Calculated properties

crystal, symmetry, system, expt., method, remark, result
Sr2UCu2S5, C2/m, "neutral Sr vacancy, 30-atom cell", -, CAM-B3LYP, -, total spin moment per cell 4 Bohr magnetons; max. atomic spin moment ms 1.528 Bohr magnetons
RuIr2Si2, P-3m1, "(0001) surface, 10.2 Å film", -, MACE-MPA-0 (machine-learned potential), -, surface energy 2.17 J/m^2
BaMg2AgSi, "I4mm, No. 107", "(100)-oriented surface, slab thickness = 6.8 Å", -, r2SCAN+SOC, -, density of states within about 0.2 eV of the Fermi energy 0.602 states/eV per atom
HfMnIr2, "Fm-3m, No. 225", "(110)-oriented surface, slab thickness = 8.9 Å", -, r²SCAN, -, WF 4.50 eV
GaP (gallium phosphide), "R-3m, No. 166", -, -, r²SCAN, -, a 3.841 angstrom; lattice parameter c 19.10 angstrom
MnFeAu4Pd3, Cm, -, -, PBEsol+DMFT, -, largest screened d-shell local moment in the paramagnetic phase 4.091 Bohr magnetons; largest instantaneous d-electron local moment 4.165 Bohr magnetons
Hf3Fe2Ni, "P4/mmm, No. 123", -, -, r²SCAN, -, a 3.111 angstrom; lattice parameter c 9.556 angstrom
NbSnS3Se, "P3m1, No. 156", "arsenic-on-sulfur substitution (site 6 of 6), sublattice concentration 1/18", -, HSE06+D3(BJ), -, substitution energy 1.51 eV
Mn2Fe5, P-1, -, -, r²SCAN, -, density of states within about 0.4 eV of the Fermi energy 0.814 states/eV per atom; spin polarization around the Fermi energy -61.17 %; max. atomic spin moment ms 3.609 Bohr magnetons
Sr2Pd, "I4/mmm, No. 139", "gold-on-palladium substitution, sublattice concentration 1/9", -, r²SCAN, -, substitution energy -0.43 eV
Ti5Mn4Co, P4/mmm, "neutral Ti vacancy (site 1 of 3), 40-atom cell", -, GGA-PBEsol, -, density of states within about 0.4 eV of the Fermi energy 0.964 states/eV per atom; spin polarization around the Fermi energy -29.51 %; total spin moment per cell 12.19 Bohr magnetons; max. atomic spin moment ms 1.548 Bohr magnetons
Sc4CSe3, "I4/mmm, No. 139", -, -, GGA-PBEsol, -, atomic volume 18.1 A^3/atom
orthorhombic calcium metaplumbate, -, "(001)-oriented surface, slab thickness = 5.7 Å", -, HISS, doubtful: it includes the strain energy of another functional's geometry, surface energy 1.02 J/m^2
LiFeW2O8, "C2/c, No. 15", "neutral vacancy on the oxygen sublattice (site 3 of 4), pure-element reservoirs, 48-atom supercell", -, GGA-PBEsol, not the ground state, defect formation enthalpy ΔHf 3.26 eV
L10 AuCu, "P4/mmm, No. 123", "platinum-on-gold substitution, sublattice concentration 1/16", -, r²SCAN, -, substitution energy -0.35 eV
LiCd2AlSe4, I-4, -, -, sX-LDA, -, calculated max. energy gap near EF 2.481 eV; calculated highest occupied to lowest unoccupied eigenvalue gap 2.481 eV
Ca9Mg9Pd16Au2Si18, "P1, No. 1", middle dopant–dopant configuration, -, GGA-PBEsol, -, density of states within about 0.4 eV of the Fermi energy 0.417 states/eV per atom
Ca5GaGe2, "I4/mcm, No. 140", "silicon-on-germanium substitution, sublattice concentration 1/8", -, r²SCAN, -, a 7.750 angstrom; lattice parameter c 14.95 angstrom; mean nearest-neighbor distance dNN of the dopant site 2.473 angstrom; volume change per atom -0.137 %
TaSn2Pt2Se10, "P-3m1, No. 164", -, -, optB88-vdW, -, density of states within about 0.4 eV of the Fermi energy 0.224 states/eV per atom
NiC2N2S2, "C2/m, No. 12", -, "volume = 15.96 Å³/atom (2 K, diffraction)", DFT-LDA, -, atomic volume 14.4 A^3/atom
SrMnNiAs2, I-4m2, "(100) surface, 8.0 Å film", -, PBEsol+DMFT, -, calculated band gap 0.00 eV
Ta4Mo, "R-3m, No. 166", "(0001)-oriented surface, slab thickness = 4.7 Å", -, PBEsol+DMFT, -, largest screened d-shell local moment in the paramagnetic phase 0.138 Bohr magnetons; largest instantaneous d-electron local moment 1.761 Bohr magnetons; quasiparticle mass enhancement 1.024
InSnI3, "R-3, No. 148", -, -, SCAN, -, calculated minimum direct band gap 2.221 eV
PtPd2Te3Se3, "R3, No. 146", -, -, vdW-DF3-opt1, -, density of states within about 0.2 eV of the Fermi energy 0.442 states/eV per atom
ReNi4, I4/m, -, -, HISS+SOC, -, density of states within about 0.4 eV of the Fermi energy 0.385 states/eV per atom
CaNiAl, "Pbcm, No. 57", "(010)-oriented surface, slab thickness = 11.2 Å", -, HSE, -, density of states within about 0.2 eV of the Fermi energy 0.357 states/eV per atom
KAgSe, P4/nmm, "Cd substituting for Ag, 1 in 8", -, r²SCAN, -, substitution energy 0.43 eV
VW2Cr3, "P4/mmm, No. 123", "(101)-oriented surface, slab thickness = 11.2 Å", -, HISS, -, WF 3.94 eV
NaLiCuF6, "P312, No. 149", "(11-20)-oriented surface, slab thickness = 7.5 Å", -, PBEsol+DMFT, -, largest screened d-shell local moment in the paramagnetic phase 1.680 Bohr magnetons; largest instantaneous d-electron local moment 1.763 Bohr magnetons
YTlSeTe, "P-6m2, No. 187", "(11-20)-oriented surface, slab thickness = 6.3 Å", -, GGA-PBEsol, -, surface energy 0.59 J/m^2
SrZrO3 (strontium zirconate), "C2/c, No. 15", "(110)-oriented surface, slab thickness = 11.1 Å", -, HSE12, -, valence band maximum below the vacuum level 5.88 eV
RuPtNi2Al4, "P4/mmm, No. 123", "copper-on-platinum substitution, sublattice concentration 1/4", -, GGA-PBEsol, -, substitution energy 1.64 eV